DFT results

LuCuO3 (space group Pnma) by the Bethe-Salpeter equation for an X-ray absorption spectrum (on r2SCAN's bands) (remark: at one of O's 2 sites) -> Bethe–Salpeter O 1s photoabsorption cross section at the lowest-energy peak 1.47 Mb
cesium strontium iodide (space group Cmcm, no. 63) by r2SCAN+rVV10 -> heat of formation -1.91 eV atom⁻¹
AgZnInTe3 (space group Cm, no. 8) by DFT-HSE06 -> heat of formation -0.47 eV atom⁻¹
defect chalcopyrite HgIn2Te4 by r2SCAN+rVV10 -> κL along a at 300 K (BTE, r2SCAN) 1.53 W/m-K, phonon thermal conductivity along b at 300 K from r²SCAN Boltzmann transport calculations 1.53 W/m-K, c-axis lattice thermal conductivity at 300 K from the Boltzmann transport equation with r2SCAN 1.45 W/m-K, Λ50 at 300 K (phonon BTE, r2SCAN) 54.5 nm, isotopically pure average lattice thermal conductivity at 300 K (r2SCAN, BTE) 1.51 W/m-K, Γ_4ph/Γ_total of heat-carrying phonons at 300 K (r2SCAN, BTE) 17.4 %
Nb2In4C5 (space group R-3m, no. 166) by r2SCAN, with independent particles -> extinction coefficient κ of the film at a wavelength of 365 nm 1.94, film refractive index at 365 nm 3.13
thallium vanadium sulfide (space group I-43m, no. 217) by DFT-r2SCAN -> bulk modulus K 26 GPa
TaCuAl (space group Amm2), (102) surface by DFT-r2SCAN -> surface energy per unit area 2.52 J/m^2
Zr3GeO (space group Cmcm, no. 63) by DFT-r2SCAN -> crystallographic density Dx 7.17 g/cc, energy relative to the most stable decomposition products 27 meV/atom, cohesive energy per atom 6.38 eV atom⁻¹, N(EF) 0.35 per eV per atom
Heusler Co2MnSi, double counting: fixed, bands: r2scan, kelvin: 600, wavelength: 5000 by r2SCAN+DMFT at 600 K with a fixed double counting, paramagnetic, from the conductivity under 0.5 eV -> DMFT plasma energy from the partial conductivity sum rule with a cutoff of 0.5 eV 3.30 eV
Mn3Ga2O8 (space group C2/m) by r2SCAN+U with the gap of HSE06, with independent particles -> extinction coefficient κ of the film at a wavelength of 248 nm 0.56, film refractive index at 248 nm 2.68
Ruddlesden–Popper Sr3Ti2O7 (space group I4/mmm) by PBE0 -> calculated band gap 4.22 eV; vs experimental value: band gap = 3.44 eV (powder, 295 K, diffuse reflectance)
ZrOTe (space group P4/nmm, no. 129), temperature: 300 by Boltzmann equation in the hybrid HSE06+D3 -> direction-averaged lattice thermal conductivity κ_lat at 300 K from the HSE06 phonon BTE 11.32 W/m-K, smallest principal value of the HSE06 BTE lattice thermal conductivity tensor at 300 K 2.81 W/m-K, ratio of maximum to minimum directional lattice thermal conductivity at 300 K from the Boltzmann transport equation with HSE06 5.54, avg. phonon linewidth/frequency (300 K, BTE, HSE06) 1.27 %, coherence fraction κC/κL at 300 K (HSE06, BTE) 0.93 %
LaNiSi2 (space group Cmcm, no. 63) by DFT-PBEsol -> dω/dP of the highest-frequency Γ-point mode 5.71 cm⁻¹ per GPa, Grüneisen parameter γ of the highest Γ-point mode 1.81, pressure coefficient of the highest-frequency Raman mode 5.71 cm⁻¹ per GPa, minimum Grüneisen parameter of zone-center modes above 50 cm⁻¹ 0.93, bulk modulus K under hydrostatic loading 120 GPa, maximum phonon frequency ω_max at the Gamma point (no NAC) 378 cm-1
NaB6 (space group Pm-3m, no. 221), wavelength: 800, thickness: 10 by PBEsol, for the best-conducting or the mean polarisation -> energy of the lowest-lying plasmon mode for the most conducting or the mean polarization 2.14 eV
Sr2CuGa7(113) (space group P4mm, no. 99) by DFT-r2SCAN -> surface energy per unit area 0.89 J/m^2
BaTiTeO6 (space group P312, no. 149) by a fit to the RPA's screening (on r2SCAN's bands) -> screening parameter 1.36 Å⁻¹